DFT results

[r2SCAN] Ba4Mn3O10 in Cmce, No. 64, (010) surface plane: specific surface energy = 0.7 J/m^2
[HSE06] CoSbO4 in I4_1md, No. 109: calculated min. direct gap = 3.49 eV, density = 6.71 g/cm³, energy above the lowest-energy combination of other phases = 63 meV atom⁻¹
[r²SCAN+rVV10] DyAl2PBr6 in Cmcm, No. 63: density = 3.57 g/cm³, energy above the lowest-energy combination of other phases = 156 meV atom⁻¹
[r²SCAN+rVV10] SnGe3Te4 in R3m, No. 160: shear elastic modulus = 24 GPa, Young's modulus E = 59 GPa; vs experiment: SnGe3Te4 (alloy, R3m): shear modulus 16.5 GPa (resonant ultrasound spectroscopy at room temperature), Young's modulus 42.9 GPa (resonant ultrasound spectroscopy at room temperature)
[r2SCAN] BaAg2Te2O8 in C2, No. 5: cell volume per atom = 16 Å3/atom
[r2SCAN] Ac2PdSiO6 in P2_1/c, No. 14: calculated min. direct gap = 2.33 eV
[r2SCAN] Mo3Ge2 in Cmme: total magnetic moment per atom = 0.0 μB/atom
[r2SCAN] Zr3TiB8 in Fmmm: incompressibility = 245 GPa
[r²SCANh] Cs3Bi2Cu3S6 in P2_1/c, No. 14: calculated bandgap energy = 1.3 eV
[r2SCAN] TiWN3 in Cmcm, No. 63, no spin: cell volume per atom = 11 Å3/atom
[r2SCAN] Ta2WC2 in P4/nmm, No. 129: density = 15.53 g/cm³, energy above the lowest-energy combination of other phases = -15 meV atom⁻¹, atomisation energy per atom = 8.39 eV atom⁻¹, electronic density of states at the Fermi level N(E_F) = 0.22 per eV per atom
[G₀W₀@r²SCAN (with r²SCAN's spin-orbit coupling added)] Bi2ZnTiO6 in P1, No. 1: calculated spin-orbit-corrected G0W0 minimum direct gap = 4.68 eV, calculated difference between the direct and fundamental band gaps (G0W0+SOC) = 0.13 eV
[r2SCAN] Co7Al in P-6m2, No. 187: formation energy per atom = 0.0 eV atom⁻¹
[r²SCAN+rVV10] SnS3 in P-42_1m, No. 113: cell volume per atom = 21 Å3/atom
[HSE06] Lu3RhO6 in R-3, No. 148: calculated min. direct gap = 3.90 eV, bandgap calculated with spin–orbit coupling (SOC) = 3.89 eV
[r²SCAN+rVV10] IrTeF7 in P-1, No. 2: formation energy per atom = -1.9 eV atom⁻¹